Calculated properties

Calculations on triclinic AlGaCu2SeS3 (space group P1) with r2SCAN meta-GGA yield a lowest ω_opt(Γ) (< 0 if imaginary) of 75.36 1/cm.

With GGA-PBEsol, we obtain for tetragonal GaAg2Zr (space group I4/mmm) a ρ × λ (directional average) of 15.29 10⁻¹⁶ Ω m², a bulk resistivity × MFP, basal plane of 16.07 10⁻¹⁶ Ω m², a (ρλ)_c of 13.95 10⁻¹⁶ Ω m², a Hill-averaged Poisson ratio of 0.401, a longitudinal sound velocity v_l (polycrystalline) of 4.140 km/s and a polycrystalline shear wave velocity of 1.686 km/s.

Calculations on YTaN2 (space group P63/mmc) with GGA-PBEsol yield an atomic volume of 11.8 Å³/atom.

Calculations on orthorhombic Rh4Eu2AsP3 (space group Amm2) with r2SCAN meta-GGA yield a magnetic moment per atom of 1.33 Bohr magnetons per atom.

With r2SCAN+D3(BJ), we obtain for trigonal Sn2S3Te (space group P-3m1) (+1% biaxial strain in the (0001) plane) a lattice strain Δd/d_0 of the (0001) planes of -0.956 %.

Calculations on BSeCl (space group Amm2) (+1% uniaxial strain along [010]) with HSE06+D3 yield a longest Se bond length in the first coordination shell of 1.961 Å and a mean strain normal to the load axis of -0.044 %.

Experiment gives unstrained MnBa2TeO6 (Fm-3m) a volume of 13.91 Å³/atom (diffraction). With GGA-PBEsol, we obtain for cubic MnBa2TeO6 (space group Fm-3m) (-1.5% biaxial strain in the (001) plane) (remark: not the ground state) an atomic volume of 13.4 Å³/atom.

With r2SCAN+D3(BJ), we obtain for BiAlSe3 (space group R3m) (remark: without LO-TO splitting) a highest Γ-point phonon frequency of 323 1/cm.

With GGA-PBEsol, we obtain for tetragonal Rh2LaP2 (space group I4/mmm) an atomic volume of 17.0 Å³/atom.

With PET-MAD-S 1.6 (machine-learned potential), we obtain for Hf8Rh2AgAu (space group I4/mmm) (-3% biaxial strain in the (110) plane, other dimensions held) (remark: without LO-TO splitting) a highest Γ-point phonon frequency of 181 1/cm.

With MACE-MPA-0 (machine-learned potential), we obtain for LuHf2NbO8 (space group I-4) an E_f of -3.47 eV atom⁻¹.

Calculations on stannite CdCu2SiTe4 (space group I-42m) with PBEsol+D3(BJ) yield an E_f of -0.06 eV atom⁻¹.

With GGA-PBEsol, we obtain for hexagonal CdBaOSe (space group P6_3mc) a low-frequency dielectric constant of 11.9.

Calculations on orthorhombic Ca4NAsTe (space group Cmcm) with HSE06 hybrid DFT yield a calculated bandgap of 1.52 eV.

Calculations on rhombohedral Cr2Mo6Sc3Zr (space group R3m) with revTPSS (remark: doubtful: it includes the strain energy of another functional's geometry) yield an E_f of 0.05 eV atom⁻¹.

Calculations on monoclinic NbCrSr2O6 (space group C2/m) (at 2 GPa) with GGA-PBEsol (remark: not the ground state) yield a lowest ω_opt(Γ) (< 0 if imaginary) of 43.15 1/cm.